DFT results

Calculations on a Bi dopant on a Te site (site 1 of 4) in triclinic AuGaTe2 (P1, No. 1) (site fraction 1/12) with r²SCAN+D3(BJ) yield a substitution energy E_sub of 0.68 eV. With PBE0-1/3, we obtain for a P dopant on an As site in triclinic Cs2Al2As2O9 (P-1, No. 2) (site fraction 1/8) a calculated max. energy gap near E_F of 7.520 eV and a calculated energy of the lowest unoccupied state relative to the highest occupied state of 7.520 eV. Calculations on the (100) face of tetragonal Sr2CuFeO3S (P4/nmm, No. 129) (slab thickness = 7.7 Å) with HSE03 yield a maximum atom-resolved spin moment of 4.042 μ_B. With DFT (PBEsol), we obtain for orthorhombic ScNbP (Pnma, No. 62) a lattice parameter along the a axis of 6.847 Å, a b-axis lattice constant of 3.542 Å, a unit cell dimension c of 8.209 Å, a theoretical density of 5.633 g/cm^3, a mean NN distance of 2.582 Å and a minimum nearest-neighbour distance of 2.524 Å. Calculations on a sheet of NbNi2Te2Se (P21/m) (2 layers) with DFT (PBEsol) yield a workfunction of 4.59 eV. Calculations on the (11-20) face of trigonal MgCdZnSe3 (P3m1, No. 156) (slab thickness = 4.2 Å) with DFT (r2SCAN) yield an electron affinity (EA) of 3.34 eV. Calculations on the (100) face of tetragonal Ag2GaBS4 (I-4, No. 82) (slab thickness = 8.2 Å) with hybrid DFT (HSE06) yield a mean NN distance of 2.094 Å, a slab thickness between the outermost nuclei of 8.308 Å and a minimum nearest-neighbour distance of 1.806 Å. With MS1, we obtain for an As dopant on a Mo site (site 1 of 2) in trigonal MoN (P31c, No. 159) (site fraction 1/24) (remark: doubtful: it includes the strain energy of another functional's geometry) a substitution energy E_sub of 4.20 eV. Calculations on a Zn dopant on an Al site (site 2 of 2) in orthorhombic Ga2Al3N5 (Imm2, No. 44) (site fraction 1/15) with r²SCAN+rVV10 yield a calculated max. energy gap near E_F of 3.318 eV and a calculated energy of the lowest unoccupied state relative to the highest occupied state of 0.000 eV. As measured, Ga2Al3N5 (alloy, P63mc) has a band gap of 5.0 eV (film, 10 K, band-edge photoluminescence peak). With DFT (PBEsol), we obtain for P substituting for C (site 1 of 2) in Hf4C3Sb (P63/mmc) (1 in 18) (remark: doubtful) a N(E) within ~0.4 eV of E_F of 0.353 states/eV per atom. With vdW-DF-cx, we obtain for monoclinic La2Cu2AsP (C2/m, No. 12) (remark: doubtful: it includes the strain energy of another functional's geometry) an enthalpy of mixing ΔH_mix from the P63/mmc end members LaCuP and LaCuAs of 1.343 meV/atom. With DFT (r2SCAN), we obtain for the (10-10) surface of LaScCu4 (P6/mmm) (11.0 Å film) a N(E) within ~0.2 eV of E_F of 0.695 states/eV per atom.